Calculated properties

Ba$_8$BO$_{15}$ (space group Cm, #8); optB86b-vdW (remark: doubtful: the moment doesn't fit the electron count, so bands are partly filled on this k-mesh); theoretical largest energy gap near the Fermi level: 1.920 eV; theoretical gap between the highest occupied and lowest unoccupied levels: 0.000 eV
germanium disulfide (GeS$_2$) (space group Pc, #7), Mo on the Ge site (site 5 of 6), sublattice concentration 1/12; PBEsol; theoretical largest energy gap near the Fermi level: 0.658 eV; theoretical gap between the highest occupied and lowest unoccupied levels: 0.558 eV; vs measured: undoped GeS2 (phase not stated): band gap 3.4 eV
Hf$_3$SnS$_8$ (hafnium tin sulfide) (space group P2/m, #10), vanadium on the Hf site (site 1 of 2), sublattice concentration 1/6; r²SCANh; theoretical largest energy gap near the Fermi level: 0.946 eV; theoretical gap between the highest occupied and lowest unoccupied levels: 0.946 eV; net spin magnetization integrated over the cell: 1 μ_B; largest single-site spin moment (m$_{max}$): 1.125 μ_B
Zn6SSe2Te3 (space group Cm); PBEsol (remark: doubtful: it relaxed to a cell whose proportions differ from the given one's by over 8%); theoretical largest energy gap near the Fermi level: 0.418 eV; theoretical gap between the highest occupied and lowest unoccupied levels: 0.418 eV
YGe2TaO8 (space group I-4m2), S substituting for O (site 1 of 2), 3.12% S; HSE06; theoretical largest energy gap near the Fermi level: 4.154 eV; theoretical gap between the highest occupied and lowest unoccupied levels: 4.154 eV
ordered Sc$_{0.125}$In$_{0.375}$Al$_{0.5}$N (space group C2, #5); r²SCAN; theoretical largest energy gap near the Fermi level: 2.284 eV; theoretical gap between the highest occupied and lowest unoccupied levels: 2.284 eV
Ca2SnS4 (space group Ama2), neutral S vacancy (site 3 of 3), 28-atom cell; LDA; theoretical largest energy gap near the Fermi level: 2.115 eV; theoretical gap between the highest occupied and lowest unoccupied levels: 2.115 eV; vs measured: undoped Ca2SnS4 (orthorhombic): band gap 2.32 eV
ordered Ga$_{0.625}$Al$_{0.375}$P$_{0.75}$As$_{0.25}$ (space group Cm, #8); TM; theoretical largest energy gap near the Fermi level: 1.481 eV; theoretical gap between the highest occupied and lowest unoccupied levels: 1.481 eV
ordered In$_{0.2}$Al$_{0.8}$P$_{0.2}$As$_{0.8}$ (space group Cm, #8), Si on the P site, sublattice concentration 1/5; HSE06; theoretical largest energy gap near the Fermi level: 1.873 eV; theoretical gap between the highest occupied and lowest unoccupied levels: 0.000 eV
HfSn$_2$S$_2$Se$_4$, neutral S vacancy in a sheet, 27-atom supercell; r²SCAN; theoretical largest energy gap near the Fermi level: 0.673 eV; theoretical gap between the highest occupied and lowest unoccupied levels: 0.673 eV
SrCu$_2$O$_2$ (strontium copper oxide) (space group Fddd, #70); PBEsol (remark: doubtful: it relaxed to a cell whose proportions differ from the given one's by over 8%); theoretical largest energy gap near the Fermi level: 1.686 eV; theoretical gap between the highest occupied and lowest unoccupied levels: 1.686 eV; vs measured: SrCu2O2 (I41/amd): band gap 3.3 eV
ordered BeSn$_{0.5}$Si$_{0.5}$As$_2$ (space group I-4, #82), Bi on the As site, 12.5% Bi doping; GAM; theoretical largest energy gap near the Fermi level: 0.473 eV; theoretical gap between the highest occupied and lowest unoccupied levels: 0.473 eV
CaCuW$_2$O$_8$ (calcium copper tungsten oxide) (space group P-1, #2); r²SCAN+D3(BJ)-ATM; theoretical largest energy gap near the Fermi level: 1.427 eV; theoretical gap between the highest occupied and lowest unoccupied levels: 1.042 eV
Sr$_4$HfCoO$_8$ (strontium hafnium cobalt oxide) (space group Cmmm, #65), neutral O vacancy (next to 1 Hf), 28-atom supercell; r²SCAN0 (remark: doubtful: a hybrid seldom loses a moment, so this one has probably kept a false state from its start); theoretical largest energy gap near the Fermi level: 4.306 eV; theoretical gap between the highest occupied and lowest unoccupied levels: 4.306 eV; net spin magnetization integrated over the cell: 0.000 μ_B; largest single-site spin moment (m$_{max}$): 0.000 μ_B
Ruddlesden–Popper Li$_2$SrTa$_2$O$_7$ (space group I4/mmm, #139), S on the O site (5-fold site), sublattice concentration 1/14; DD-RSH-CAM; theoretical largest energy gap near the Fermi level: 4.077 eV; theoretical gap between the highest occupied and lowest unoccupied levels: 4.077 eV; vs measured: undoped Li2SrTa2O7 (I4/mmm): band gap 3.9 eV (powder, diffuse reflectance)
K$_2$YScTe$_4$ (potassium yttrium scandium telluride) (space group P2/m, #10), Br on the Te site (next to 3 K, 1 Sc and 2 Y), sublattice concentration 1/16; PBEsol; theoretical largest energy gap near the Fermi level: 0.997 eV; theoretical gap between the highest occupied and lowest unoccupied levels: 0.000 eV
ordered Hg$_{0.5}$Zn$_{0.5}$S$_{0.75}$Se$_{0.25}$ (space group Pm, #6); SCAN0; theoretical largest energy gap near the Fermi level: 2.152 eV; theoretical gap between the highest occupied and lowest unoccupied levels: 2.152 eV
V$_3$GaO$_8$ (vanadium gallium oxide) (space group P1, #1), Se on the O site (site 6 of 8), sublattice concentration 1/24; HISS (remark: doubtful: the cells may differ in a second way, such as a distortion that only some of them made, so their differences needn't come from the stated change); theoretical largest energy gap near the Fermi level: 2.083 eV; theoretical gap between the highest occupied and lowest unoccupied levels: 2.083 eV; largest single-site spin moment (m$_{max}$): 0.950 μ_B
stannite-type CZTSe, W on the Sn site, sublattice concentration 1/4; HSE06; theoretical largest energy gap near the Fermi level: 0.426 eV; theoretical gap between the highest occupied and lowest unoccupied levels: 0.426 eV; net spin magnetization integrated over the cell: 2 μ_B; largest single-site spin moment (m$_{max}$): 1.477 μ_B; vs measured: undoped Cu2ZnSnSe4 (I-4): band gap 1.05 eV (single crystal, electrolyte electroreflectance)
BaCaCdSb$_2$ (barium calcium cadmium antimonide) (space group Cmc2$_1$, #36), Ag on the Cd site, sublattice concentration 1/6; HSE06 (remark: doubtful: the k-mesh, or the interpolation on it, may be too coarse); theoretical largest energy gap near the Fermi level: 0.664 eV
Sr$_2$Bi$_2$O$_2$S$_3$ (space group C2/m, #12), P on the O site, sublattice concentration 1/6; PBEsol (remark: doubtful); theoretical largest energy gap near the Fermi level: 0.732 eV
Ca$_2$TeF$_2$ (space group I4/mmm, #139); DSH; theoretical largest energy gap near the Fermi level: 2.846 eV; theoretical gap between the highest occupied and lowest unoccupied levels: 2.846 eV
Mo4S7Te (space group Cm), neutral Mo vacancy (site 2 of 4), 24-atom cell; HSE06+D3(BJ); theoretical largest energy gap near the Fermi level: 0.849 eV; theoretical gap between the highest occupied and lowest unoccupied levels: 0.849 eV
LiLuS$_2$ (lithium lutetium sulfide) (space group R-3m, #166), As on the S site, sublattice concentration 1/14; HSE12s; theoretical largest energy gap near the Fermi level: 1.262 eV; theoretical gap between the highest occupied and lowest unoccupied levels: 0.784 eV; net spin magnetization integrated over the cell: 1 μ_B; largest single-site spin moment (m$_{max}$): 0.500 μ_B